First-principles data

Formula, Space group, System, Functional, Remark, Result, experimental value
Ta4GeC3, #215, +0.5% uniaxial strain along [001], DFT (LDA), -, volumetric mass density 11.08 g cm⁻³; mean NN distance 2.129 Å; minimum first-shell distance around Ge 2.507 Å; d_max from Ge to its first coordination shell 2.507 Å; mean strain normal to the load axis -0.184 %, -
ordered W0.25Mo0.75S2, #8, -, PET-OMat-S+D3(BJ) (machine-learned potential), -, ΔHf -1.00 eV per atom, -
cubic perovskite NbSrO3, #221, -, vdW-DF-cx, -, lowest Γ-point phonon frequency excluding acoustic modes (imaginary reported as negative) 106.2 1/cm, -
VWO4, #65, -2.4% uniaxial strain along [100], WC, -, theoretical bandgap 0.00 eV, -
SnPbCl4, -, "2D sheet, +2% uniaxial strain along a shortest lattice vector", DFT-r2SCAN, -, theoretical minimum vertical band gap 3.275 eV, -
Sn2BaPAs, #99, -, PET-MAD-S 1.6 (machine-learned potential), -, stiffness matrix element C11 50.79 GPa; stiffness matrix element C12 34.15 GPa; stiffness matrix element C13 20.46 GPa; stiffness matrix element C33 49.35 GPa; stiffness matrix element C44 -6.34 GPa, -
Ga3AlP4, Amm2, +1.5% biaxial strain in the (001) plane, PET-OMat-S (machine-learned potential), -, E_strained − E_unstrained 3.656 meV/atom; mean in-plane stress (negative in compression) 1.835 GPa, -
BiSnCuIn, #156, -, MACE-MPA-0 (machine-learned potential), -, VRH shear modulus G 10.20 GPa; aggregate Young's modulus Y (VRH) 28.04 GPa; stiffness matrix element C11 56.57 GPa; stiffness matrix element C12 29.68 GPa; stiffness matrix element C13 34.08 GPa; stiffness matrix element C33 36.19 GPa, -
2H delafossite copper gallium oxide, -, -1% biaxial strain in the (0001) plane, HSE06+D3(BJ), -, theoretical minimum vertical band gap 3.581 eV, "unstrained CuGaO2 (Pna21): band gap = 1.47 eV (powder, diffuse reflectance absorption edge)"
ZnCd3S3Se, #6, +1.5% uniaxial strain along [010], DFT-r2SCAN, -, electron effective mass m* 0.15 m_e, -
ZnHgBa2O4, #3, +4.5% biaxial strain in the (100) plane, DFT-PBE, -, mean in-plane stress (negative in compression) 4.179 GPa, -
ZnC2S4, #14, -0.5% uniaxial strain along [001], DFT (LDA), -, D(E) averaged from about 0.4 eV below to about 0.4 eV above EF 0.254 states/eV per atom, -
CsCu2Br3, Cmcm, -1% uniaxial strain along [010], DFT-r2SCAN, -, mh* (harmonic average over directions) 2.010 m_e; E_strained − E_unstrained 0.146 meV/atom; uniaxial stress σ (positive in tension) -0.098 GPa, -
cubic Heusler Mn3Ge, #225, -, DFT-r2SCAN, doubtful, ΔHf 0.02 eV per atom, -
Cu3Au-type Rh3Hf, -, -, SevenNet-l3i5 (machine-learned potential), -, lowest Γ-point phonon frequency excluding acoustic modes (imaginary reported as negative) 93.61 1/cm, -
ordered Cd0.25Zn0.75O, #8, on the lattice of MgZn3O4, DFT-PBEsol, -, mean NN distance 1.946 Å; average of the 4 shortest interatomic distances from the Cd site 2.111 Å, -
ordered Ta1.6Nb0.4C, #12, +1.5% uniaxial strain along [100], revPBE, -, theoretical bandgap 0.00 eV, -
MoReO6, #123, -2% biaxial strain in the (001) plane, PET-MAD-S 1.6 (machine-learned potential), -, volume 12.9 Å³/atom, -
anti-Ruddlesden–Popper Ba4As2O, I4/mmm, +2.4% biaxial strain in the (100) plane, PBE+D3(BJ), -, theoretical minimum vertical band gap 0.594 eV, -
ordered Hf0.5Zr0.5O2, #65, -, MACE-MPA-0 (machine-learned potential), -, energy per atom referenced to the R-3m structure -38.92 meV/atom, -
MnSrC2O6, #166, -, DFT-r2SCAN, -, magnetic moment per atom 0.00 Bohr magnetons per atom, -
Hf6C5N, #164, -, DFT-PBEsol, -, volume 12.1 Å³/atom, -
Fe2BiLaO6, #123, -, DFT-r2SCAN, -, magnetic moment per atom 0.75 Bohr magnetons per atom, -
lithium iodide (LiI), #186, -2.25% biaxial strain in the (0001) plane, DFT-PBEsol, -, electron effective mass m* 0.33 m_e, -
hcp Pd, P63/mmc, -, DFT-PBEsol, -, D(E) averaged from about 0.2 eV below to about 0.2 eV above EF 2.308 states/eV per atom; mean magnitude of the group velocity on the Fermi surface 2.536 10⁵ m/s; VRH shear modulus G 44.42 GPa; aggregate Young's modulus Y (VRH) 124.2 GPa; stiffness matrix element C11 278.5 GPa; stiffness matrix element C12 190.3 GPa, "Pd (cubic, Fm-3m): shear modulus = 46.15 GPa (298 K); Pd (fcc, Fm-3m): Young's modulus = 123 GPa"
ReSTe, #187, -, DFT-PBE, -, D(E) averaged from about 0.2 eV below to about 0.2 eV above EF 0.874 states/eV per atom, -
In2PAs, Cm, -, DFT-r2SCAN, -, ΔHf -0.38 eV per atom, -
TiSnSr2O6, #225, -, AM05, -, ΔHf -2.76 eV per atom, -
AlInPSb, #25, "+2.25% uniaxial strain along [100], other dimensions held", DFT-PBEsol, -, theoretical minimum vertical band gap 0.343 eV, -
tantalum trialuminide (TaAl3), #123, -, EAM (force field), doubtful: it relaxed to a cell whose proportions differ from the given one's by over 8%, volume 17.2 Å³/atom, "TaAl3 (I4/mmm): volume = 15.75 Å³/atom (293 K, diffraction)"
GaYN2, #26, -, DFT-r2SCAN, -, theoretical minimum vertical band gap 1.690 eV, -
NiPt3Si4, #6, +3% biaxial strain in the (001) plane, DFT-PBE, -, d_max from Ni to its first coordination shell 2.908 Å; (001) out-of-plane strain -2.823 %, -